At the DFT-r2SCAN level, Al3Pd2Sr (space group P6/mmm) (at the lattice parameters of SrCu2Al3) shows a density of electronic states g(E) within roughly 0.2 eV on either side of the Fermi level of 0.555 states/eV per atom.
At the GFN1-xTB (tight binding) level, CGe3Si8 (space group P3m1) shows a V/N of 20.6 Å3/atom.
At the PET-MAD-S 1.6+D3(BJ) (machine-learned potential) level, Br2ClY (space group C2/m) shows an incompressibility of 10 GPa.
At the DFT-r2SCAN level, AlLaO8Ta2 (space group Imm2) shows a hole effective mass (harmonic mean over directions) of 1.277 m_e.
According to HISS, C3N6Y2 (space group C2/m) (-1.5% equibiaxial strain in (001)) has a lowest Γ-point phonon frequency excluding acoustic modes (imaginary reported as negative) of 117.3 cm-1.
According to HSEsol, CaGa2NiRu (space group I-4m2) has a V/N of 17.1 Å3/atom.
According to DFT-PBEsol, Ni2Si2Zr (space group I4/mmm) has a density of electronic states g(E) within roughly 0.2 eV on either side of the Fermi level of 0.594 states/eV per atom.
At the DFT-PBEsol level, CaMgO6SrTe (space group Cm) (remark: doubtful) shows a hole effective mass (harmonic mean over directions) of 1.818 m_e.
According to TM, SV (space group P-6m2) has a V/N of 13.0 Å3/atom. Experimentally, SV (P63/mmc) has a volume of 14.21 Å³/atom (diffraction).
According to DFT-PBEsol, BiLaNi (space group F-43m) has a second-order elastic constant C44 of 28.40 GPa, a Poisson's ratio νH in the Hill approximation of 0.277, a longitudinal acoustic velocity (polycrystalline average) of 3.852 km/s, a polycrystalline transverse sound velocity of 2.138 km/s and a θD from the mean sound velocity of 244.9 K.
According to MACE-MPA-0 (machine-learned potential), CaO2 (space group Immm) has a V/N of 13.1 Å3/atom.
At the DFT-HSE06 level, BiInO2 (space group P63/mmc) shows a density of electronic states g(E) within roughly 0.2 eV on either side of the Fermi level of 0.129 states/eV per atom.
According to DFT-r2SCAN, F2Mn2OSe2Sr2 (space group I4/mmm) (pressurized to 12 GPa) has a cell parameter a of 4.096 angstrom, a crystal density of 5.816 g cm⁻³, an average distance from each atom to its closest neighbor of 2.358 angstrom and a mean bond length between the Mn site and its 2 nearest neighbours of 2.048 angstrom.
According to RPA@r2SCAN, α-O2Pt (space group P-3m1) has an enthalpy of formation of -0.48 eV atom⁻¹. In experiments on O2Pt (phase not stated), the formation enthalpy is -133.98 kJ/mol (298 K).
According to SevenNet-0 (machine-learned potential), HfInRhRu (space group F-43m) has an enthalpy of formation of -0.66 eV atom⁻¹.
According to DFT-HSE06, PtTa (space group Pmma) has an enthalpy of formation of -0.74 eV atom⁻¹.
At the DFT-HSE06 level, BaZnGe (space group P63/mmc) (+0.8% biaxial strain in the (0001) plane) shows a density of electronic states g(E) within roughly 0.2 eV on either side of the Fermi level of 0.100 states/eV per atom, a total energy per atom referenced to zero strain of 1.061 meV per atom and an average of the two in-plane principal stresses (tension taken as positive) of 0.814 GPa.
According to TPSSh, HgSe2Zn (space group Cm) (under uniaxial strain of +2% in the [001] direction) has a computed minimum direct band gap of 0.651 eV, a total energy per atom referenced to zero strain of 1.025 meV per atom and a stress along the uniaxial loading direction (positive for tension) of 1.067 GPa.
According to DFT-PBEsol, GaNiZn (space group Pmmm) has an incompressibility of 119 GPa.
At the vdW-DF-cx level, Cd3Mg (space group Pm-3m) shows a computed energy band gap of 0.00 eV. Measurements on Cd3Mg (DO_19, P63/mmc) find a band gap of 0 eV (a metal, no gap).
According to DFT (LDA), Mo5W (space group Cmmm) has a density of electronic states g(E) within roughly 0.4 eV on either side of the Fermi level of 0.631 states/eV per atom.
According to DFT-PBEsol, MgPtAgIn (space group F-43m) (on the lattice of MgPtCuIn) (remark: doubtful: two programs disagree under PBEsol) has an EPC constant λ of 0.314.
At the DFT-PBEsol level, Cd3SSeTe2Zn (space group Cm) shows an enthalpy of formation of -0.48 eV atom⁻¹.
At the PBEsol+DMFT level, τ-AlMn (uniaxially strained by +1% along [100], zero transverse strain) shows a maximum dynamically screened moment of a d shell in the paramagnetic state of 2.556 Bohr magnetons and a highest instantaneous on-site magnetic moment of the d electrons of 2.962 Bohr magnetons.